Computed values

According to PET-OMat-S (machine-learned potential), chalcopyrite AlGaP2 has a volume of 20.9 Å³/atom.
According to r2SCAN+rVV10, CrMoO5S (Pm) has a volume of 16.7 Å³/atom.
According to PW91, SnSi2Ge (Fmm2) has a volume of 26.3 Å³/atom.
At the DFT (PBEsol) level, SrBa3 (Fm-3m) shows a volume of 56.4 Å³/atom.
At the SevenNet-0 (machine-learned potential) level, fcc La (Fm-3m) shows a volume of 37.1 Å³/atom. In experiments on it, the volume is 37.13 Å³/atom (diffraction).
At the DFT (PBEsol) level, ZrHfSi2S2 (Imma) shows a volume of 16.4 Å³/atom.
According to DFT (LDA), InGa2PAs2 (Cm) has a volume of 23.0 Å³/atom.
According to MACE-MPA-0+D3(BJ) (machine-learned potential), PbZrSr2O6 (Fm-3m) has a volume of 14.9 Å³/atom.
At the DFT (PBEsol) level, ScGaAl6N8 (P1) shows a volume of 11.0 Å³/atom.
At the DFT (PBE) level, Bi3Pd6SbSe4 (Cm) shows a volume of 22.4 Å³/atom.
According to DFT (PBEsol), In3GaAs4 (Cm) has a volume of 26.8 Å³/atom.
At the PBE+D3(BJ) level, Sr2NaO6Cl (Fm-3m) shows a volume of 11.8 Å³/atom.
According to AM05, AlGaO3 (Cm) has a volume of 10.1 Å³/atom.
According to PET-OMAD-S (machine-learned potential), MoWTa (I4mm) has a volume of 16.1 Å³/atom.
According to AM05, W3Nb (Fm-3m) has a volume of 16.0 Å³/atom.
At the MACE-MPA-0 (machine-learned potential) level, zircon-type hafnium orthosilicate shows a volume of 11.0 Å³/atom. As measured, it has a volume of 10.73 Å³/atom (diffraction).
At the PBE+D3 level, SnGe (P63mc) shows a volume of 30.0 Å³/atom.
At the PET-OMat-S (machine-learned potential) level, In4P2AsSb (Pmm2) shows a volume of 29.6 Å³/atom.
At the DFT (LDA) level, Hg4Se3S (P-43m) shows a volume of 27.3 Å³/atom.
According to PBE+D3(BJ), Sn2VSSe5 (Cm) has a volume of 23.6 Å³/atom.
At the PET-OMAD-S (machine-learned potential) level, GaIn4AsPSb3 (Cm) shows a volume of 30.0 Å³/atom.
According to SevenNet-0 (machine-learned potential), brookite (titania) has a volume of 11.1 Å³/atom. Measurements on TiO2 (Pbca) find a volume of 10.72 Å³/atom (diffraction).
At the rigid-ion Morse (force field) level, nickel orthogermanate (Ni2GeO4) (Fd-3m) shows a volume of 10.1 Å³/atom.
According to DFT (PBE), Al2In2P3As (Cm) has a volume of 24.2 Å³/atom.